Computed values

At the r2SCAN+U+rVV10 level, MnZnCl4 (Cmcm) shows a maximum local magnetic moment of 4.46 μB, a Js of 0.00 T and a FM stabilisation energy against the most favourable competing order of -2 meV per magnetic atom. According to r2SCAN+D4, Nb2Ti4Te6Se3 (Cm) has a maximum local magnetic moment of 0.52 μB, a Js of 0.11 T, an absolute DOS spin polarization at EF of 11 % and a FM stabilisation energy against the most favourable competing order of 0.0 meV per magnetic atom. At the DFT-r2SCAN level, Zr2Lu2N (P-3m1) shows a maximum local magnetic moment of 0.23 μB, a Js of 0.12 T, an absolute DOS spin polarization at EF of 13 % and a FM stabilisation energy against the most favourable competing order of 1 meV per magnetic atom. According to DFT-PBE, IrNiBa2O6 (C2/m) has a maximum local magnetic moment of 1.44 μB, a Js of 0.00 T, an absolute DOS spin polarization at EF of 0.0 % and a FM stabilisation energy against the most favourable competing order of -3 meV per magnetic atom. According to DFT-r2SCAN, MnCaLi3N3 (R-3) has a maximum local magnetic moment of 1.62 μB, a Js of 0.00 T and a FM stabilisation energy against the most favourable competing order of -93 meV per magnetic atom. At the r2SCAN+U level, Ni3Cd2F12 (R-3) (remark: the magnetic order is undecided) shows a maximum local magnetic moment of 1.75 μB, a Js of 0.22 T and a FM stabilisation energy against the most favourable competing order of 0.0 meV per magnetic atom. At the r2SCAN+U+rVV10 level, beta-FeKSiO4 shows a maximum local magnetic moment of 3.80 μB, a Js of 0.00 T and a FM stabilisation energy against the most favourable competing order of -9 meV per magnetic atom. According to r2SCAN+U, KLi2MnF6 (R-3) (remark: the magnetic order is undecided) has a maximum local magnetic moment of 4.27 μB, a Js of 0.39 T and a FM stabilisation energy against the most favourable competing order of 0.0 meV per magnetic atom. At the DFT-r2SCAN level, YbNaS2 (R-3m) shows a maximum local magnetic moment of 0.76 μB, a Js of 0.00 T, an absolute DOS spin polarization at EF of 0.0 % and a FM stabilisation energy against the most favourable competing order of -8 meV per magnetic atom. In experiments on it, the saturation moment per atom is 0.4 μB (in a saturating field, in the basal plane, high-field magnetization). At the DFT-r2SCAN level, Tc2LaKO6 (Fm-3m) shows a maximum local magnetic moment of 1.42 μB, a Js of 0.00 T and a FM stabilisation energy against the most favourable competing order of -433 meV per magnetic atom. At the DFT-PBE level, InSc3 (Pm-3m) shows a maximum local magnetic moment of 0.38 μB, a Js of 0.19 T, an absolute DOS spin polarization at EF of 53 % and a FM stabilisation energy against the most favourable competing order of 10 meV per magnetic atom. In the lab, InSc3 (P63/mmc) shows an ordered moment of 0.045 μB (for Sc, zero-field magnetization extrapolated to T = 0) and a saturation moment per atom of 0.038 μB (approximate). At the DFT-PBE level, ZnCd3Mg2Ce (Fmm2) shows a maximum local magnetic moment of 1.02 μB, a Js of 0.00 T, an absolute DOS spin polarization at EF of 0.0 % and a FM stabilisation energy against the most favourable competing order of -3 meV per magnetic atom. According to DFT-HSE06, MnCoBaOS2 (P21/m) has a maximum local magnetic moment of 3.82 μB, a Js of 0.00 T and a FM stabilisation energy against the most favourable competing order of -126 meV per magnetic atom. According to r2SCAN+U, Co2AsO3(AsO4) (P1) has a maximum local magnetic moment of 2.91 μB, a Js of 0.00 T and a FM stabilisation energy against the most favourable competing order of -33 meV per magnetic atom. According to DFT-PBE, ZnNi3 (Pm-3m) has a maximum local magnetic moment of 0.45 μB, a Js of 0.32 T, an absolute DOS spin polarization at EF of 49 % and a FM stabilisation energy against the most favourable competing order of 21 meV per magnetic atom. At the DFT-r2SCAN level, L11 CoPt (R-3m) shows a maximum local magnetic moment of 2.09 μB, a Js of 0.97 T, an absolute DOS spin polarization at EF of 63 % and a FM stabilisation energy against the most favourable competing order of 112 meV per magnetic atom. Measurements on CoPt (CuAuI type, P4/mmm) find an ordered moment of 1.6 μB (for Co, ordered). Measurements on CoPt (L1_0, P4/mmm) find a saturation magnetisation of 1.01 T (298 K). At the DFT-r2SCAN level, RuBaKO4 (Cmcm) shows a maximum local magnetic moment of 1.34 μB, a Js of 0.00 T and a FM stabilisation energy against the most favourable competing order of -100 meV per magnetic atom. According to r2SCAN+U, Ag6V2F9 (C2/c) (remark: the magnetic order is undecided) has a maximum local magnetic moment of 1.48 μB, a Js of 0.19 T, an absolute DOS spin polarization at EF of 72 % and a FM stabilisation energy against the most favourable competing order of 0.0 meV per magnetic atom. At the r2SCAN+U level, Ni2O3H (Cmc21) shows a maximum local magnetic moment of 1.65 μB, a Js of 0.00 T and a FM stabilisation energy against the most favourable competing order of -8 meV per magnetic atom. According to r2SCAN+U, Ni3PbO6 (P-1) has a maximum local magnetic moment of 1.88 μB, a Js of 0.00 T and a FM stabilisation energy against the most favourable competing order of -91 meV per magnetic atom. At the r2SCAN+U level, Pa4CoHo2O14 (C2/m) (remark: 4f moments left out) shows a maximum local magnetic moment of 2.72 μB, a Js of 0.00 T and a FM stabilisation energy against the most favourable competing order of -1 meV per magnetic atom. At the DFT-r2SCAN level, Fe2Ga2SiN5 (C2) shows a maximum local magnetic moment of 3.20 μB, a Js of 0.00 T, an absolute DOS spin polarization at EF of 0.0 % and a FM stabilisation energy against the most favourable competing order of -195 meV per magnetic atom. According to DFT-r2SCAN, In2Co (Fddd) (remark: the magnetic order is undecided) has a maximum local magnetic moment of 1.52 μB, a Js of 0.00 T, an absolute DOS spin polarization at EF of 0.0 % and a FM stabilisation energy against the most favourable competing order of -9 meV per magnetic atom. According to r2SCAN+U, Co3Rb4O8 (P-4) (remark: the magnetic order is undecided) has a maximum local magnetic moment of 2.70 μB, a Js of 0.00 T, an absolute DOS spin polarization at EF of 0.0 % and a FM stabilisation energy against the most favourable competing order of -136 meV per magnetic atom.